## SnReF6 [R-3]
r²SCAN results
average volume per atom: 13.1 A^3/atom

## Zn(OH)2·H2O [Fdd2]
r²SCAN+rVV10 results
average volume per atom: 8.8 A^3/atom

## TlPbI3 [Cmcm]
HSEsol results
average volume per atom: 40.2 A^3/atom
experimental value: volume 40.81 Å³/atom (diffraction)

## V2OCl2 [Fddd]
r²SCAN+U results
average volume per atom: 17.1 A^3/atom